Calculated properties

Compound & Symmetry & System & Method & Remark & Formation energy [eV per atom] & observed \\
\hline
ZrNiAl & P-62m & - & GGA-PBEsol & - & -0.67 & - \\
ordered Hf0.5Ti0.5Si2 & F222 & - & GGA-PBE & - & -0.51 & - \\
Hf5NbC6 & C2/m & - & PW91 & doubtful: it includes the strain energy of another functional's geometry & -1.01 & - \\
Bi2InSbTe6 & Pm & atomically thin sheet, 1L & PET-OMAD-S+D3(BJ) (machine-learned potential) & - & -0.06 & - \\
SnSi3CGe3 & Cm & - & GGA-PBEsol & - & 0.17 & - \\
Al6As2PSb3 & Cm & - & PET-OMat-S (machine-learned potential) & - & -0.29 & - \\
TiSnF8 & Cmmm & - & LDA & - & -3.05 & - \\
TiAl4 & C2/m & - & LDA & doubtful: it includes the strain energy of another functional's geometry & -0.19 & - \\
3R-NbS2 & R3m & sheet, 1 layer & MACE-MPA-0 (machine-learned potential) & doubtful: it includes the strain energy of another functional's geometry & -1.02 & - \\
MnCoP & Pnma & - & r²SCAN & doubtful: it includes the strain energy of another functional's geometry & -0.66 & - \\
ScIn2Al3Mg3O12 & Cm & - & SevenNet-0 (machine-learned potential) & - & -2.66 & - \\
K4IBr2Cl & I4/mmm & - & r²SCAN & - & -1.97 & - \\
Ga2AlSbAs2 & C2 & - & LDA & - & -0.30 & - \\
CdSnI3Br & Cm & atomically thin sheet, 1L & rev-vdW-DF2 & - & -0.81 & - \\
GeBi2Te4 & R-3m & - & rev-vdW-DF2 & - & -0.19 & formation enthalpy = -149.8 kJ/mol (powder, 298 K, EMF of concentration cells) \\
Ba3Zr2Nb2O12 & R-3m & - & SevenNet-l3i5 (machine-learned potential) & - & -2.98 & - \\